Calculated properties

rock-salt HfN (space group Fm-3m) was studied in BEEF-vdW, where its elastic constant C33 equals 581 GPa, its elastic constant C44 equals 111 GPa and its elastic constant C66 equals 111 GPa. In the lab, it shows a C44 of 150 GPa (295 K, neutron scattering).

skutterudite LaRu₄P₁₂ was studied in MS2, where its elastic constant C33 equals 312 GPa, its elastic constant C44 equals 111 GPa and its elastic constant C66 equals 111 GPa.

Th3P4-type Hf₃N₄ was studied in RPBE, where its elastic constant C33 equals 327 GPa, its elastic constant C44 equals 84.3 GPa and its elastic constant C66 equals 84.3 GPa.

Within MS2, fcc Au is found to have an elastic constant C33 of 196 GPa, an elastic constant C44 of 37.9 GPa and an elastic constant C66 of 37.9 GPa. Experimentally, it has a C44 of 42 GPa (fcc, 298 K).

NH4Cl (space group P-43m) was studied in HSEsol, where its elastic constant C33 equals 48.9 GPa, its elastic constant C44 equals 14.0 GPa and its elastic constant C66 equals 14.0 GPa.

Within r2SCANh, cubic V₃Si is found to have an elastic constant C33 of 322 GPa, an elastic constant C44 of 75.1 GPa and an elastic constant C66 of 75.1 GPa. Measurements on it find a C44 of 81 GPa (A15).

GdFeO3 (space group Pnma) was studied in BLYP, where its elastic constant C33 equals 250 GPa, its elastic constant C44 equals 70.7 GPa and its elastic constant C66 equals 94.0 GPa.

Within AM05, hcp Ho is found to have an elastic constant C33 of 91.0 GPa, an elastic constant C44 of 27.9 GPa and an elastic constant C66 of 28.1 GPa. Measurements on Ho (P63/mmc) find a C33 of 79.6 GPa (single crystal) and a C44 of 25.9 GPa (295 K, measured values compiled by Hearmon).